{"formula": "clausthalite (lead monoselenide)", "case": "at a pressure of 6 GPa", "xc": "HSE06", "volume [Å³ per atom]": 26.7, "measured": "PbSe (Fm-3m) at ambient pressure: volume = 28.45 Å³/atom (120 K, diffraction)"}
{"formula": "Rh₅Ti", "sg": "Cmmm, no. 65", "case": "+2% strain along [001], no Poisson relaxation", "xc": "HISS", "calculated band gap [eV]": 0.00}
{"formula": "Nb2PtNi", "sg": "I4/mmm", "xc": "r2SCAN", "density of states within about 0.2 eV of the Fermi level [states/eV per atom]": 0.711, "mean Fermi velocity [10⁵ m/s]": 5.124, "Drude plasma energy (mean over directions) [eV]": 6.395, "Drude plasma energy (in the basal plane) [eV]": 6.512, "Drude plasma energy (along c) [eV]": 6.155, "resistivity times mean free path, ρλ (mean over directions) [10⁻¹⁶ Ω m²]": 7.661}
{"formula": "gamma-iron disilicide", "case": "under biaxial strain of +1.2% in the (001) plane", "xc": "WC", "lowest optical phonon at the zone centre (negative if imaginary) [cm⁻¹]": 295.1}
{"formula": "SrLaSbS", "sg": "R3m", "case": "on the lattice of SrLaAsS", "xc": "LDA (VWN)", "density of states within about 0.2 eV of the Fermi level [states/eV per atom]": 0.103}
{"formula": "WMnNiAl", "sg": "F-43m", "case": "+4.5% shear strain between [001] and [110]", "xc": "PET-OMat-S (machine-learned potential)", "lowest optical phonon at the zone centre (negative if imaginary) [cm⁻¹]": 168.7}
{"formula": "Co₂Ge₂Lu", "sg": "I4/mmm, no. 139", "case": "-3% [001] uniaxial strain", "xc": "r2SCAN", "density of states within about 0.2 eV of the Fermi level [states/eV per atom]": 0.591, "energy relative to the unstrained cell [meV/atom]": 7.906, "uniaxial stress, positive in tension [GPa]": -5.253}
{"formula": "As₄GaIn₃", "sg": "P2/m, no. 10", "case": "at a pressure of 3 GPa", "xc": "PET-OMAD-S (machine-learned potential)", "volume [Å³ per atom]": 21.2}
{"formula": "Sr2GaO4", "sg": "I4/mmm", "case": "on the lattice of Sr2AlO4", "xc": "r2SCAN", "lowest optical phonon at the zone centre (negative if imaginary) [cm⁻¹]": 125.7}
{"formula": "HfPtPb", "sg": "F-43m", "case": "on the lattice of HfNiPb", "xc": "OFR2", "calculated band gap [eV]": 0.94}
{"formula": "BIn₄P₅", "sg": "R3m, no. 160", "xc": "r²SCAN+D3(BJ)-ATM", "formation energy [eV per atom]": -0.11}
{"formula": "GaN₆Y₅", "sg": "P2/m, no. 10", "xc": "r2SCAN", "hole mass (harmonic mean over directions) [m_e]": 0.417}
{"formula": "calcite-type zinc(II) carbonate", "case": "under biaxial strain of -1% in the (11-20) plane", "xc": "PBEsol", "remark": "without LO-TO splitting", "highest zone-center phonon [cm⁻¹]": 1409, "measured": "unstrained ZnCO3 (R-3c): highest zone-centre phonon = 1408 cm⁻¹ (powder, Raman)"}
{"formula": "Sc3Ir3Co3AlIn2", "sg": "Imm2", "xc": "PET-OMat-S (machine-learned potential)", "bulk modulus [GPa]": 157}
{"formula": "InGeSb", "sg": "P63mc", "case": "on the lattice of InSnSb", "xc": "rSCAN", "density of states within about 0.2 eV of the Fermi level [states/eV per atom]": 0.343}
{"formula": "OTe₂Zn₃", "sg": "Cmc2₁, no. 36", "xc": "HISS", "calculated band gap [eV]": 1.90}
{"formula": "CdCu₂SSe₃Si", "sg": "Cm, no. 8", "case": "+0.8% [100] uniaxial strain", "xc": "PBE0", "calculated smallest direct gap [eV]": 2.340, "energy relative to the unstrained cell [meV/atom]": 0.315, "uniaxial stress, positive in tension [GPa]": 0.593}
{"formula": "Cu₂TaZn₃", "sg": "P4/mmm, no. 123", "xc": "vdW-DF2", "density of states within about 0.2 eV of the Fermi level [states/eV per atom]": 0.421, "shear modulus (Hill average) [GPa]": 32.46, "Young's modulus (Hill average) [GPa]": 87.47, "elastic constant C11 [GPa]": 159.2, "elastic constant C12 [GPa]": 59.32, "elastic constant C13 [GPa]": 89.87}
{"formula": "BiSe₄Ta", "sg": "I4₁/a, no. 88", "xc": "PBEsol", "remark": "doubtful", "mean electronic relative permittivity": 21.31, "long-wavelength refractive index (mean over directions)": 4.616}
{"formula": "Al₆MnReRh₄", "sg": "I4/mmm, no. 139", "xc": "LDA", "remark": "doubtful: it includes the strain energy of another functional's geometry", "formation energy [eV per atom]": -0.74}
{"formula": "2H-molybdenum(IV) telluride", "case": "shear strain of +1.2% between the [11-20] and [0001] directions", "xc": "HSE06", "calculated smallest direct gap [eV]": 1.421, "measured": "unstrained MoTe2 (P63/mmc): smallest direct gap = 1.06 eV (spectroscopic ellipsometry)"}
{"formula": "carborundum", "sg": "P-6m2, no. 187", "case": "-3% [0001] uniaxial strain", "xc": "r²SCAN+rVV10", "energy relative to the unstrained cell [meV/atom]": 1.402, "uniaxial stress, positive in tension [GPa]": -1.045}
{"formula": "Cr3Si-type Mo₃Sn", "case": "under biaxial strain of -3% in the (001) plane", "xc": "CHGNet 0.3.0 (machine-learned potential)", "volume [Å³ per atom]": 16.4}
{"formula": "InPd₂Ti", "sg": "P4/mmm, no. 123", "xc": "HSE06", "remark": "doubtful: it includes the strain energy of another functional's geometry", "formation energy [eV per atom]": -0.72}
{"formula": "F₆PdSr", "sg": "Fm-3m, no. 225", "xc": "HSE06", "density [g/cm³]": 3.209, "mean distance to the nearest neighbour [Å]": 1.962, "lattice constant a [Å]": 8.607, "mean distance from the Sr site to its 6 nearest neighbours [Å]": 2.405}
{"formula": "Au₂Ta₃", "sg": "I4/mmm, no. 139", "xc": "optB86b-vdW", "volume [Å³ per atom]": 17.5}
{"formula": "CaO₂Sn", "sg": "Pmmn, no. 59", "xc": "PBEsol", "lowest optical phonon at the zone centre (negative if imaginary) [cm⁻¹]": 31.44}
{"formula": "AlPt₂V", "sg": "Fm-3m, no. 225", "xc": "PBEsol", "remark": "without LO-TO splitting", "highest zone-center phonon [cm⁻¹]": 273}
{"formula": "CrCuTe₄", "sg": "P2/m, no. 10", "xc": "r2SCAN", "mean distance from the Cu site to its 4 nearest neighbours [Å]": 2.565}
{"formula": "A15 PtTi₃", "case": "shear strain of +1.5% between the [001] and [110] directions", "xc": "HSE06", "calculated band gap [eV]": 0.00, "measured": "unstrained PtTi3 (A15, Pm-3n): band gap = 0 eV (a metal, no gap)"}
{"formula": "Ba₆CaSr₂Zn₃", "sg": "Cmm2, no. 35", "xc": "r2SCAN", "density [g/cm³]": 3.762, "mean distance to the nearest neighbour [Å]": 3.535, "lattice constant a [Å]": 5.733, "lattice constant b [Å]": 17.24, "lattice constant c [Å]": 11.04, "mean distance from Sr to its 4 nearest neighbours [Å]": 3.357}
{"formula": "gallium orthoniobate", "sg": "P2₁2₁2, no. 18", "xc": "PBEsol", "bulk modulus [GPa]": 180}